Computed values

spinel mercury indium sulfide; BLYP; cell volume per atom: 26 Å^3/atom; vs observed: volume = 22.57 Å³/atom (diffraction)
strontium hydroxide in Pnma, No. 62; BEEF-vdW; cell volume per atom: 13 Å^3/atom
dimorphite (tetraarsenic trisulfide); HSEsol; cell volume per atom: 27 Å^3/atom; vs observed: volume = 26.28 Å³/atom (diffraction)
kagome Fe3Sn2 in R-3m; PBE+D3; cell volume per atom: 16 Å^3/atom
spinel ZnGa2O4 in Fd-3m; PBE; cell volume per atom: 11 Å^3/atom
Mn2SrAs2 in P-3m1, No. 164; LDA; cell volume per atom: 20 Å^3/atom
RbTbSe2 in R-3m; revTPSS; cell volume per atom: 31 Å^3/atom; vs observed: volume = 30.37 Å³/atom (153 K, diffraction)
cubic indium phosphide in F-43m, No. 216; rVV10; cell volume per atom: 27 Å^3/atom; vs observed: volume = 25.41 Å³/atom (diffraction)
zinc-blende aluminum arsenide in F-43m, No. 216; vdW-DF-cx; cell volume per atom: 23 Å^3/atom; vs observed: volume = 22.67 Å³/atom (diffraction)
hcp Hf in P63/mmc; MS2; cell volume per atom: 22 Å^3/atom; vs observed: volume = 22.38 Å³/atom (diffraction)
demicheleite-(Br) (bismuth sulfobromide); AM05 (remark: it relaxed far from the starting structure); cell volume per atom: 31 Å^3/atom; vs observed: volume = 26.00 Å³/atom (diffraction)
Cs2AgInCl6 double perovskite in Fm-3m; PBE+D3; cell volume per atom: 29 Å^3/atom; vs observed: volume = 28.68 Å³/atom (213 K, diffraction)
Nb2K4S11 in Pca2_1, No. 29; LAK; cell volume per atom: 26 Å^3/atom; vs observed: volume = 25.87 Å³/atom (293 K, diffraction)
2H-tungsten diselenide; HSE06; cell volume per atom: 24 Å^3/atom; vs observed: volume = 20.26 Å³/atom (diffraction)
α-lithium oxide; r2SCANh; cell volume per atom: 8 Å^3/atom; vs observed: volume = 8.22 Å³/atom (diffraction)
baryte (barium sulfate); PBE; cell volume per atom: 15 Å^3/atom; vs observed: volume = 14.46 Å³/atom (diffraction)
Ba6Al4B14O33 in P-1, No. 2; HSE06; cell volume per atom: 13 Å^3/atom; vs observed: volume = 12.44 Å³/atom (290 K, diffraction)
Mo2Bi2O9 in P2_1/c, No. 14; revPBE+D3 (remark: D3 may have made this false); cell volume per atom: 15 Å^3/atom; vs observed: volume = 14.81 Å³/atom (diffraction)
rock-salt barium oxide; r2SCANh; cell volume per atom: 21 Å^3/atom
UN in Fm-3m; r²SCAN; cell volume per atom: 15 Å^3/atom; vs observed: volume = 14.56 Å³/atom (diffraction)
AlBr3 in P21/c; LAK; cell volume per atom: 33 Å^3/atom; vs observed: volume = 33.86 Å³/atom (diffraction)
orthorhombic calcium hydride; r²SCAN; cell volume per atom: 12 Å^3/atom; vs observed: volume = 12.23 Å³/atom (293 K, diffraction)
pyrite-type rhodium diselenide in Pa-3, No. 205; BLYP; cell volume per atom: 20 Å^3/atom; vs observed: volume = 17.84 Å³/atom (diffraction)
zircon-type LuVO4 in I41/amd; r2SCAN+D4; cell volume per atom: 13 Å^3/atom; vs observed: volume = 12.80 Å³/atom (298 K, diffraction)
trinickel tetrasulfide in Fd-3m, No. 227; r2SCAN+D3 (remark: D3 may have made this false); cell volume per atom: 15 Å^3/atom; vs observed: volume = 15.10 Å³/atom (diffraction)
LaB6 in Pm-3m; PBE; cell volume per atom: 10 Å^3/atom; vs observed: volume = 10.26 Å³/atom (diffraction)
AlI3 in P21/c; HSE06+D3; cell volume per atom: 39 Å^3/atom; vs observed: volume = 41.17 Å³/atom (diffraction)
1T-PtS2 in P-3m1; PBE0 (remark: it relaxed far from the starting structure); cell volume per atom: 23 Å^3/atom; vs observed: volume = 18.26 Å³/atom (diffraction)
Au2Zr in I4/mmm, No. 139; r2SCAN0; cell volume per atom: 19 Å^3/atom
pyrochlore neodymium zirconate; r2SCANh; cell volume per atom: 14 Å^3/atom; vs observed: volume = 13.86 Å³/atom (diffraction)
Ba2YbTaO6 in Fm-3m; HSE06+D3; cell volume per atom: 14 Å^3/atom; vs observed: volume = 14.77 Å³/atom (diffraction)
hexagonal ReB2 in P63/mmc; revTPSS; cell volume per atom: 9 Å^3/atom; vs observed: volume = 9.08 Å³/atom (diffraction)